SevenNet-l3i5 (machine-learned potential) predicts that the Ir-Co-Pt compound IrCo6Pt5 in Cmmm has a frequency of the lowest Γ-point optical mode (negative values denote imaginary frequencies) of 32.34 cm^-1.
As measured, H2V2O5 (C2/m) has an optical gap of 1.2 eV (nanostructure, absorption onset from reflectance). r2SCAN gives H2V2O5 in C2/m (-1.2% (001) biaxial strain) a calculated energy band gap of 0.0 eV.
PBEsol gives Gd2MoO6 (gadolinium molybdenum oxide) in I-42m a net magnetic moment μ of 1.6 μB/atom.
PBEsol predicts that Na2H4InO4I in P4/nmm has a volume per atom of 14 Å^3/atom.